First-principles data

formula & space group & case & theory & remark & result & experiment \\
\hline
ordered Sc0.5Al0.5N & R-3m & - & GW (G0W0@PBE) & - & calculated band gap Eg 1.93 eV & - \\
zinc-blende CuCl & - & - & GFN1-xTB (tight binding) & - & cell volume per atom 20.9 Å^3/atom & volume = 19.90 Å³/atom (diffraction) \\
β-Sn & I41/amd & -1.6% (001) biaxial strain & GFN1-xTB (tight binding) & - & lowest optical phonon frequency at Γ (imaginary shown as negative) -53.55 cm⁻¹ & - \\
K2PdBr4 & P4/mmm & - & PBEsol & - & cell volume per atom 33.1 Å^3/atom & volume = 33.79 Å³/atom (diffraction) \\
Ag3VSe4 & I-43m & - & PBEsol & - & E_f -0.13 eV per atom & - \\
YScGaN3 & P3m1 & - & PBEsol & - & length of lattice vector a 3.231 Å; unit-cell parameter c 7.685 Å; density ρ 5.870 g/cm^3; nearest-neighbor distance averaged over all atoms 2.237 Å; shortest Ga nearest-neighbour distance 2.183 Å; maximum first-shell Ga–neighbour separation r_max 2.215 Å & - \\
AsB3N4 & P-43m & in the InB3N4 lattice & GFN1-xTB (tight binding) & - & calculated band gap Eg 0.40 eV & - \\
AuAg2In & P-3m1 & - & PBEsol & - & length of lattice vector a 3.019 Å; unit-cell parameter c 9.232 Å; density ρ 12.02 g/cm^3; nearest-neighbor distance averaged over all atoms 2.867 Å & - \\
rock-salt NaCl & Fm-3m & under an applied pressure of 6 GPa & PET-OMAD-S (machine-learned potential) & - & cell volume per atom 18.8 Å^3/atom & NaCl (Fm-3m) at ambient pressure: volume = 22.43 Å³/atom (298 K, diffraction) \\
MgCNi3 & Pm-3m & -2.4% biaxial strain in the (001) plane & revPBE & - & cell volume per atom 11.0 Å^3/atom & - \\
Mo2N & P42/mnm & - & PBE & - & density of electronic states g(E) within roughly 0.2 eV on either side of the Fermi level 0.721 states/eV per atom & - \\
ZrWN & P3m1 & - & PBEsol & - & lowest optical phonon frequency at Γ (imaginary shown as negative) 136.7 cm⁻¹ & - \\
B20 ReSi & - & - & PET-OMAD-S (machine-learned potential) & - & longitudinal sound speed in the polycrystalline material 5.306 km s⁻¹; transverse sound velocity vt of the polycrystalline aggregate 2.689 km s⁻¹; ΘD (elastic) 377.2 K & Debye temperature = 420 K (FeSi type, calorimetric, extrapolated to 0 K) \\
TaW2 & Fmmm & - & PBEsol & - & bulk modulus B 284 GPa & - \\
LaZn5 & P6/mmm & - & AM05 & - & density of electronic states g(E) within roughly 0.2 eV on either side of the Fermi level 0.386 states/eV per atom & - \\
B2AsSb & P-4m2 & +3% biaxial strain in the (100) plane & HSE06@PBE & - & calculated minimum direct energy gap 1.167 eV & - \\
LiYSe2 & R-3m & - & PBEsol & - & calculated band gap Eg 1.33 eV & - \\
RuCu2Al & P-3m1 & on the lattice of AgCu2Al & RPBE & - & calculated band gap Eg 0.00 eV & - \\
c-BN & - & +1.5% (001) biaxial strain & PBE+D3 & - & calculated minimum direct energy gap 8.474 eV & BN (hexagonal (layered), P63/mmc): smallest direct gap = 6.42 eV (film, 300 K, photocurrent excitation spectroscopy) \\
ZrSiC2 & P3m1 & -4.5% (0001) biaxial strain & PBE0 & doubtful: the step to a band edge, which was taken from another method's bands, may not hold here & calculated minimum direct energy gap 1.252 eV & - \\
TaRhW2 & P4/mmm & - & PBEsol & doubtful: the cell is unstable against strain in DFT & elastic modulus C11 271.5 GPa; elastic modulus C12 371.0 GPa; elastic modulus C13 230.2 GPa; elastic modulus C33 320.4 GPa; elastic modulus C44 93.68 GPa & - \\
Sr3Ga3Si2GeH3 & R3 & - & PBEsol & doubtful & average ε∞ 15.78; long-wavelength index of refraction (isotropic average) 3.972 & - \\
L12 TiAl3 & Pm-3m & - & PBEsol & doubtful: the cell and its end members may not have kept one structure & mixing energy relative to Al and Ti in the Fm-3m structure -394.1 meV/atom & - \\
cubic perovskite CsCdF3 & Pm-3m & - & PET-OMat-S (machine-learned potential) & - & cell volume per atom 19.0 Å^3/atom & - \\
MoPd3 & I4/mmm & - & PBEsol & - & mean ρ0 × λ over crystal directions 9.725 10⁻¹⁶ Ω m²; resistivity–mean free path product in the basal plane 7.733 10⁻¹⁶ Ω m²; out-of-plane (c-axis) ρλ product 20.05 10⁻¹⁶ Ω m²; polycrystalline Poisson's ratio ν (Hill average) 0.312; longitudinal sound speed in the polycrystalline material 5.683 km s⁻¹; transverse sound velocity vt of the polycrystalline aggregate 2.970 km s⁻¹ & - \\
SrAg2Si2 & I4/mmm & - & PET-OMAD-S (machine-learned potential) & - & cell volume per atom 19.5 Å^3/atom & volume = 20.11 Å³/atom (diffraction) \\
NaRhO2 & R-3m & in the CuRhO2 lattice & PBEsol & - & lowest optical phonon frequency at Γ (imaginary shown as negative) -202.1 cm⁻¹ & - \\
A15 Mo3Si & Pm-3n & - & PET-OMAD-S (machine-learned potential) & - & E_f -0.37 eV per atom & formation enthalpy = -27.82 kcal/mol, or -0.3016 eV/atom (298 K) \\
NbMoAlC & P-6m2 & - & r2SCAN & - & cell volume per atom 13.9 Å^3/atom & - \\
ZrMoGe2 & R-3m & in the ZrTaGe2 lattice & PBEsol & - & nearest-neighbor distance averaged over all atoms 2.614 Å; ⟨d⟩ from the Mo site to its 6 NNs 2.578 Å & - \\
RuNbN2 & P-3m1 & - & LDA & - & density of electronic states g(E) within roughly 0.2 eV on either side of the Fermi level 0.589 states/eV per atom & - \\
C & Fd-3m & +0.8% uniaxial strain along [001] & PET-OMAD-S (machine-learned potential) & - & lowest optical phonon frequency at Γ (imaginary shown as negative) 1265 cm⁻¹; Tr(κL)/3 at 300 K 1979 W/(m K); phonon thermal conductivity perpendicular to the c-axis at 300 K 1959 W/(m K); c-axis lattice thermal conductivity at 300 K 2019 W/(m K); mean phonon thermal conductivity κph at 300 K, excluding phonon-isotope scattering 2661 W/(m K) & unstrained C (diamond, Fd-3m): thermal conductivity = 2000 W/(m K) (type I), thermal conductivity = 2000 W/(m K) \\